Computed values

* tin diiodide (P3m1): rVV10 atomic volume 41.3 Å³ per atom
* CaPd2Zn2 (I4/mmm): HSE06 hybrid DFT atomic volume 19.2 Å³ per atom
* Ba4HIN2 (R-3m): AM05 atomic volume 27.5 Å³ per atom
* Au3InNi2 (P-6m2): DFT (PBEsol) atomic volume 15.5 Å³ per atom
* Br2Cl2Rb2Zn (I4/mmm): r2SCAN+rVV10 atomic volume 29.3 Å³ per atom
* 3R graphite (carbon), -2.4% (0001) biaxial strain: SCAN+rVV10 atomic volume 8.3 Å³ per atom; vs experiment: unstrained C (R-3m): volume 8.74 Å³/atom (diffraction)
* ordered Sc0.5Ga0.5N (P4/nmm): DFT-LDA atomic volume 10.1 Å³ per atom
* AsIn5N2P2 (R3m), +2.4% (0001) biaxial strain: r2SCAN meta-GGA atomic volume 22.6 Å³ per atom
* Ga4CN2O (I-42m): r2SCAN+D4 atomic volume 11.6 Å³ per atom
* ordered InAl0.5Ga0.5BN3 (P1): DFT (PBEsol) atomic volume 11.1 Å³ per atom
* AgBrCl3Ga (P1): r2SCAN meta-GGA atomic volume 30.0 Å³ per atom
* aluminium sulfide (C2/m): rVV10 atomic volume 22.7 Å³ per atom
* AuInZr (Cmcm): PET-OMAD-S (machine-learned potential) atomic volume 19.9 Å³ per atom
* CoFeNiPt (Pmmm): PET-OMat-S (machine-learned potential) atomic volume 12.4 Å³ per atom
* BiSbOS2 (P4/nmm): r2SCAN+D3(BJ) atomic volume 20.7 Å³ per atom
* BaAu2SiTe3Se (P1), -0.8% uniaxial strain along [100]: r2SCAN meta-GGA atomic volume 32.2 Å³ per atom